| formula | space group | observed | theory | volume [Å³/atom] |
|---|---|---|---|---|
| Ga3Al2As4Sb | Imm2 | - | PET-OMAD-S (machine-learned potential) | 23.9 |
| SnSSe | Pm | - | PBE+D3(BJ) | 24.0 |
| 3R-NbSe2 | R3m | volume 21.62 Å³/atom (diffraction) | rev-vdW-DF2 | 22.4 |
| NiAs-type SnCu | P63/mmc | volume 19.33 Å³/atom (diffraction) | DFT (PBE) | 19.3 |
| spinel MgRh2O4 | - | volume 11.08 Å³/atom (diffraction) | DFT (PBE) | 11.4 |
| B4 magnesium oxide | - | MgO (Fm-3m): volume 9.34 Å³/atom (296 K, diffraction) | rigid-ion Morse (force field) | 12.1 |
| orthorhombic indium monosulfide | - | volume 23.29 Å³/atom (diffraction) | r2SCAN meta-GGA | 24.9 |
| BaSrTe2O6 | Pm | - | DFT (PBEsol) | 17.1 |